Ti₂Mo₂CN in I-4m2, No. 119, at p = 3 GPa
functional: r2SCAN meta-GGA
volume per atom: 12 Å^3/atom

BaAl₄ in I4/mmm, No. 139
functional: revPBE+SOC
N(E) within ~0.2 eV of EF: 0.281 states/eV per atom

ZrNbAg2 in Amm2
functional: DFT (PBEsol)
remark: doubtful: it includes the strain energy of another functional's geometry
formation energy: 0.1 eV/atom

RbBr in Pm-3m, No. 221, (001) biaxial strain, ε = -2%
functional: DFT-LDA
lowest zone-centre optic mode frequency (negative when imaginary): 95.38 cm⁻¹
mean electronic dielectric constant ε∞: 3.223
directionally averaged long-wavelength refractive index: 1.795
refractive index difference ne − no: 0.003
measured: unstrained RbBr (Fm-3m): electronic permittivity = 2.33, refractive index = 1.553 (powder, at 589 nm, grain immersion in white light)